When neutral Va_O in orthorhombic calcium orthostannate in Pbam (O-rich chemical potentials) is calculated with DFT (r2SCAN), the formation enthalpy is 4.94 eV.

When interstitial B in Nb3Te in Pm-3n is calculated with DFT (r2SCAN), the B binding energy (one added atom) is -2.78 eV, the volume change on inserting one B atom is 14.7 Å3 and the M_tot(host cell + one B atom) − M_tot(host cell) is 0.00 Bohr magnetons.

When a (211) slab of cubic La12Ni6Ga in Im-3 (spin-restricted) is calculated with DFT (r2SCAN), the workfunction is 2.69 eV.

We ran DFT (r2SCAN) on rhombohedral MoCr7 in R-3m (spin-restricted) and found that its average volume per atom is 11.9 A^3/atom.

We ran hybrid DFT (HSE06) on monoclinic BeGeAsP in Cc and found that its calculated band gap Eg is 1.37 eV.

We ran HSE06, as a correction to r²SCAN+rVV10 on the (12-32) surface of LaWN3 in R3c (remark: from the mean of two unlike faces) and found that its ionization energy (HSE06) is 5.07 eV and its HSE06 electron affinity is 3.15 eV.

When rhombohedral indium monoselenide in R-3m is calculated with r²SCAN+rVV10, the average volume per atom is 29.6 A^3/atom.

When monoclinic Y3In5S12 in P21/m is calculated with r²SCAN+rVV10, the mass per unit volume is 4.57 g/cm³, the energy relative to competing phases is 5 meV per atom and the cohesive energy (E_coh) is 4.55 eV atom⁻¹.

We ran the study of adsorption in HSE06 (starting from r²SCAN's structures) on a (20-1) slab of monoclinic Cu2ZrSe3 in C2/m and found that its O adsorption energy (HSE06) is 1.54 eV, its S adsorption energy (HSE06) is 0.74 eV and its difference in adsorption energies (O minus S) at the HSE06 level is 0.80 eV.

When monoclinic Cu2CdSnTe2S2 in C2 is calculated with hybrid DFT (HSE06), the calculated band gap Eg is 0.91 eV.

When trigonal BaMgO2 in P3121 is calculated with derived from the study of a defect (r²SCAN, against HSE06's band edges), and from the study of self-trapping (r²SCAN, with the carrier's self-interaction removed), the hole-to-proton replacement energy is -0.94 eV.

When tetragonal Ra8HfZr7O24 in I4/mmm is calculated with DFT (r2SCAN), the calculated band gap Eg is 3.76 eV.

When CaPd2AsP in I4/mmm is calculated with DFT (r2SCAN), the net spin moment is 0.00 μB per atom.

We ran DFT (r2SCAN) on a (520) slab of cubic titanium in P4132 and found that its workfunction is 3.64 eV. Experimentally, Ti (P63/mmc) has a work function of 4.33 eV.

We ran DFT (r2SCAN) on tetragonal Ti5In2Sb in I4/mmm and found that its heat of formation is -0.35 eV atom⁻¹.

When orthorhombic SrZn2O3 in Immm is calculated with DFT (r2SCAN), the static k value is 21.4.

We ran r²SCAN, from the Fermi surface on LaFeAl4 in Pmma and found that its average plasma frequency is 1.77 eV.

When monoclinic lithium orthoantimonate in P2/c is calculated with DFT (r2SCAN), the bulk modulus B is 98 GPa.

We ran DFT (r2SCAN) on rhombohedral In2(CN2)3 in R-3c and found that its mass per unit volume is 3.75 g/cm³, its energy relative to competing phases is -2 meV per atom and its cohesive energy (E_coh) is 5.17 eV atom⁻¹.

We ran r²SCAN+rVV10 on monoclinic YBi15O24 in Pm and found that its average volume per atom is 16.5 A^3/atom.

When a (114) slab of tetragonal Ca2Pt7ZnP3 in I-4m2 is calculated with DFT (r2SCAN), the workfunction is 4.54 eV.

When orthorhombic distrontium cerate in Pbam is calculated with DFT (r2SCAN), the ε_STH − ε_VBM is 0.98 eV and the energy gain upon hole self-trapping is 0.41 eV.

When tetragonal KAgMg2F6 in P4/mmm is calculated with DFT (r2SCAN), the shear modulus G is 46 GPa and the elastic modulus (E) is 118 GPa.

We ran DFT (r2SCAN) on trigonal BaLa4Ti4O15 in P3c1 and found that its net spin moment is 0.00 μB per atom.